r²SCAN+D3(BJ) run on (11-20) V2Nb2CN3 surface [No. 156], 7.2 Å film (remark: doubtful) finished: net magnetic moment μ = 0.3 μ_B/atom
WC run on In5GaN5Sb [P3m1], neutral N vacancy (site 2 of 5), 36-atom cell finished: density of electronic states g(E) within roughly 0.4 eV on either side of the Fermi level = 0.169 states/eV per atom
optB88-vdW run on 24R-SiC [R3m], Pd substituting for Si (site 6 of 8), 12.5% Pd (remark: doubtful) finished: cell spin magnetic moment = 0.272 Bohr magnetons, highest spin magnetic moment among all atomic sites = 0.121 Bohr magnetons
r²SCAN+D3(BJ)-ATM run on NbY3O7 [No. 20], V_Nb^{0}, 44-atom cell, from the pure elements (remark: doubtful: it includes the strain energy of another functional's geometry) finished: ΔEf = 16.8 eV
r²SCAN+D3(BJ)-ATM+SOC run on Sr3SbO6 [No. 148], Ta_Sr (site 1 of 2), 1 in 12 finished: density of electronic states g(E) within roughly 0.4 eV on either side of the Fermi level = 0.426 states/eV per atom
r2SCAN meta-GGA run on TaMnB4 [P6/mmm], Co substituting for Mn, 1 in 8 (remark: doubtful) finished: density of electronic states g(E) within roughly 0.4 eV on either side of the Fermi level = 0.247 states/eV per atom, spin polarization around the Fermi energy = 7.59 %, cell spin magnetic moment = 3.565 Bohr magnetons, highest spin magnetic moment among all atomic sites = 2.595 Bohr magnetons
mBEEF run on antiperovskite PdCo3N finished: density of electronic states g(E) within roughly 0.4 eV on either side of the Fermi level = 0.592 states/eV per atom, spin polarization around the Fermi energy = -73.31 %, highest spin magnetic moment among all atomic sites = 1.811 Bohr magnetons; vs expt.: PdCo3N (Pm-3m): ordered moment 1.2 μB (film, for Co, magnetometry)
optB88-vdW run on La5Si2Sb [No. 69] (remark: doubtful: the cells may differ in a second way, such as a distortion that only some of them made, so their differences needn't come from the stated change) finished: density of electronic states g(E) within roughly 0.4 eV on either side of the Fermi level = 1.223 states/eV per atom